DFT results

formula & space group & system & observed & functional & remark & result \\
\hline
Ag$_{4}$Zn$_{2}$SnGeS$_{8}$ & P1 & - & - & HSE06 & - & cell volume per atom 22.6 Å³ per atom \\
Ga$_{2}$BNP$_{2}$ & Cm & - & - & vdW-DF2 & - & average electron effective mass 0.37 m_0 \\
HfTi2SiO8 & Cmm2 & at 1.5 GPa & - & PBEsol & without LO-TO splitting & highest optical phonon frequency at Γ 832 cm-1 \\
Cd6SeS3Te2 & C2 & - & - & Stillinger-Weber (force field) & - & polycrystalline shear modulus in the Voigt-Reuss-Hill approximation 28.84 GPa; Young's modulus (Voigt–Reuss–Hill average) 72.90 GPa; highest Gamma-point phonon wavenumber of the calculated cell 365.9 cm-1; energy of mixing ΔE$_{mix}$ (reference states: Cd$_{3}$Se$_{2}$Te and Cd$_{3}$S$_{2}$Te, both in space group I$\bar{4}$m2) 1.517 meV/atom; ν$_{H}$ 0.264; longitudinal sound velocity v$_{l}$ (polycrystalline) 4.067 km s⁻¹ \\
Y6N3S2O & C2/m & - & - & r2SCAN & - & cell volume per atom 16.6 Å³ per atom \\
Sc$_{6}$Al$_{2}$CN & Fm$\bar{3}$m & uniaxially strained by +2.4% along [111] & - & PBEsol & - & theoretical bandgap 0.00 eV \\
ZrRhPdAu & Pmmm & - & - & PET-MAD-S 1.6 (machine-learned potential) & - & lowest optical phonon frequency at Γ (imaginary shown as negative) 109.4 cm-1 \\
LaRu & P6$_{3}$/mmc & - & - & r2SCAN & doubtful & density of states within about 0.2 eV of the Fermi energy 0.483 states/eV per atom \\
MgPo & F-43m & - & - & PET-MAD-S 1.6 (machine-learned potential) & - & K$_{0}$ 31 GPa \\
CdCuOS & P4/nmm & -1.5% biaxial strain in the (100) plane & - & SevenNet-0 (machine-learned potential) & without LO-TO splitting & highest optical phonon frequency at Γ 520 cm-1 \\
ZnCd$_{3}$O$_{2}$S$_{2}$ & C2 & - & - & PBEsol & - & hole effective mass (harmonic mean over directions) 0.175 m_0; polycrystalline shear modulus in the Voigt-Reuss-Hill approximation 20.06 GPa; Young's modulus (Voigt–Reuss–Hill average) 55.83 GPa; highest Gamma-point phonon wavenumber of the calculated cell 459.3 cm-1; energy of mixing ΔE$_{mix}$ (reference states: Cd$_{2}$OS and Zn$_{2}$OS, both in space group I$\bar{4}$2d) 0.149 meV/atom; ν$_{H}$ 0.392 \\
zinc-blende ZnSe & - & (110)-plane biaxial strain: +1% & unstrained ZnSe (F-43m): thermal conductivity 19 W/(m K) (300 K) & PBEsol & - & lowest optical phonon frequency at Γ (imaginary shown as negative) 202.7 cm-1; average lattice thermal conductivity at 300 K 18.29 W m-1 K-1; lattice thermal conductivity (κ$_{xx}$ + κ$_{yy}$ + κ$_{zz}$)/3 at 300 K with one isotope per element 19.24 W m-1 K-1 \\